Calculated properties

According to CHGNet 0.3.0 (machine-learned potential), SrCuSeF (space group P4/nmm) (biaxially strained by -0.75% in the (001) plane) has a cell volume per atom of 19 Å3/atom. Experimentally, unstrained SrCuSeF (P4/nmm) has a volume of 18.25 Å³/atom (diffraction).
At the DFT-r2SCAN level, TaPd7 (space group I4/mmm) (biaxially strained by +1.5% in the (110) plane) shows a cell volume per atom of 15 Å3/atom.
At the DFT-PBEsol level, Ti2Si (space group I4/mcm) shows a cell volume per atom of 15 Å3/atom.
At the PET-OMat-S (machine-learned potential) level, Nb2Co4AlGa (space group P4/mmm) (P4/mmm ordered phase, 67% dissimilar pairs) shows a cell volume per atom of 13 Å3/atom.
At the SevenNet-l3i5 (machine-learned potential) level, gallium orthotantalate (GaTaO4) (space group P1) shows a cell volume per atom of 11 Å3/atom.
According to SevenNet-0+D3(BJ) (machine-learned potential), Li5HCl4 (space group I4/mmm) has a cell volume per atom of 15 Å3/atom.
At the MACE-MPA-0+D3(BJ) (machine-learned potential) level, Hg3Zn3Se4Te2 (space group P3m1) (-3% uniaxial strain along [0001]) shows a cell volume per atom of 28 Å3/atom.
According to DFT-r2SCAN, Sc2GaF9 (space group P-3m1) (-1.2% uniaxial strain parallel to [0001]) has a cell volume per atom of 15 Å3/atom.
According to PET-OMat-S (machine-learned potential), Cr5Ga2C3 (space group R-3m) (P = 12 GPa) has a cell volume per atom of 10 Å3/atom.
According to DFT (LDA), Li2SiSe3 (space group Cc) has a cell volume per atom of 22 Å3/atom.
According to PET-OMat-S (machine-learned potential), Mg2BeCd3S6 (space group P3m1) has a cell volume per atom of 23 Å3/atom.
At the DFT-PBEsol level, Fe10CoPd (space group C2/m) (-1% uniaxial strain parallel to [010]) shows a cell volume per atom of 11 Å3/atom.
At the vdW-DF-cx level, Fe2NiSn3 (space group Cmmm) shows a cell volume per atom of 17 Å3/atom.
At the DFT-r2SCAN level, La3In2Ga (space group P-3m1) (biaxially strained by +1.6% in the (11-20) plane) shows a cell volume per atom of 30 Å3/atom.
At the DFT-r2SCAN level, Ge13C (space group Imm2) shows a cell volume per atom of 21 Å3/atom.
According to DFT-PBEsol, Co3Ge (space group Fm-3m) has a cell volume per atom of 11 Å3/atom.
At the DFT-PBEsol level, Fe6Ga2N (space group Fm-3m) shows a cell volume per atom of 11 Å3/atom.
At the rVV10 level, C8H4N2Se2 (space group P21/c) (P = 1.5 GPa) shows a cell volume per atom of 11 Å3/atom.
At the HSE12 level, GeSnC (space group I41md) shows a cell volume per atom of 18 Å3/atom.
At the SevenNet-0 (machine-learned potential) level, Sn2SiGe2 (space group R3m) (-1.2% biaxial strain in the (0001) plane) shows a cell volume per atom of 27 Å3/atom.
According to r²SCAN+rVV10, La4GeAsTe2 (space group P2/m) has a cell volume per atom of 32 Å3/atom.
At the PBEsol+D3 level, carbon dioxide (CO2) (space group P42/mnm) (P = 1 GPa) shows a cell volume per atom of 13 Å3/atom. In experiments on CO2 (Pa-3) at ambient pressure, the volume is 14.82 Å³/atom (150 K, diffraction).
According to DFT-PBEsol, NiIrPt (space group Imma) (at 4.5 GPa) has a cell volume per atom of 13 Å3/atom.
According to DFT (LDA), Nb2RuIrO8 (space group Imm2) (biaxially strained by +1% in the (001) plane) has a cell volume per atom of 11 Å3/atom.
According to DFT-PBEsol, MoFeIrSn (space group R3m) has a cell volume per atom of 15 Å3/atom.
At the PET-OMAD-S (machine-learned potential) level, In4Cd3 (space group R-3m) (at 1.5 GPa) shows a cell volume per atom of 23 Å3/atom.
According to PET-OMat-S (machine-learned potential), CuAu-ordered AgInSe2 (space group P-4m2) has a cell volume per atom of 29 Å3/atom. Experiment gives AgInSe2 (I-42d) a volume of 27.00 Å³/atom (diffraction).
At the PET-OMat-S (machine-learned potential) level, ZrV2C (space group Cmcm) (-1.2% biaxial strain in the (010) plane) shows a cell volume per atom of 13 Å3/atom.
At the PET-OMAD-S (machine-learned potential) level, LaSO (space group Cmce) (-1.2% biaxial strain in the (010) plane) shows a cell volume per atom of 19 Å3/atom. When unstrained LaSO (Cmce) is measured, the volume is 19.43 Å³/atom (diffraction).
According to EAM (force field), TiAg3 (space group P4/nmm) has a cell volume per atom of 17 Å3/atom.
According to rev-vdW-DF2, Sr2CaBr6 (space group C2/m) (-0.75% uniaxial strain along [001]) has a cell volume per atom of 34 Å3/atom.
According to DFT-PBEsol, Cs2AuBi (space group Cmcm) has a cell volume per atom of 42 Å3/atom.